Simulation summary

Experimentally, PdTe2 (P-3m1) has a volume of 23.90 Å³/atom (113 K, diffraction).
Q: What does PBEsol give for PdTe2 (P-3m1)?
A: The average volume per atom is 23.9 Å3/atom.

Q: What does AM05 give for rhombohedral CsGeBr$_3$ (R3m)?
A: The calculated direct gap E$_g$^dir is 1.20 eV.

In experiments on LiBa4Ga5Se12 (P-421c), a = 13.591, c = 6.515 Å (93 K, diffraction).
Q: What does HSE06 give for LiBa$_4$Ga$_5$Se$_{12}$ (P$\bar{4}$2$_1$c)?
A: The unit-cell edge length a is 13.748 angstrom and the unit cell dimension c is 6.549 angstrom.

Q: What does HSE06 give for Ca2Ge (Pnma)?
A: The calculated direct gap E$_g$^dir is 0.77 eV.

Task: estimate the HSEsol result for CrP4 (C2/c).
Answer: heat of formation -0.33 eV per atom

In the lab, Cd2SiO4 (Fddd) shows a = 6.011 Å (single crystal, single-crystal X-ray diffraction, on the paper's own axes).
Task: estimate the BLYP result for Cd2SiO4 (Fddd).
Answer: unit-cell edge length a 6.193 angstrom, unit-cell parameter b 10.187 angstrom and unit cell dimension c 11.987 angstrom

Q: What does HSEsol give for K$_2$Mo$_2$O$_7$ (P$\bar{1}$)?
A: The calculated VBM–CBM gap is 5.00 eV.

Task: estimate the MS2 result for scheelite ZrGeO$_4$.
Answer: heat of formation -2.69 eV per atom

Measurements on PbFeO(BO3) (Pnma) find a = 6.984, b = 5.974, c = 8.345 Å (diffraction, on the paper's own axes).
Task: estimate the vdW-DF-cx result for PbFeO(BO$_3$) (Pnma).
Answer: unit-cell edge length a 6.531 angstrom, unit-cell parameter b 5.904 angstrom and unit cell dimension c 8.778 angstrom

In the lab, Zn3As2 (α) shows a band gap of 0.93 eV (298 K).
Q: What does r²SCANh give for Zn3As2 (P42/nmc)?
A: The calculated VBM–CBM gap is 0.70 eV.

Task: estimate the G0W0@r²SCAN result for Ag2VI3O11 (Pbca) (on the r2SCAN+rVV10 structure).
Answer: calculated VBM–CBM gap 2.43 eV

Measurements on TlAsS2 (P21/c) find a band gap of 1.8 eV (lorandite).
Q: What does HSE06 with spin-orbit coupling give for TlAsS2 (P21/c) (on the r2SCAN+rVV10 structure)?
A: The calculated direct gap E$_g$^dir is 2.29 eV.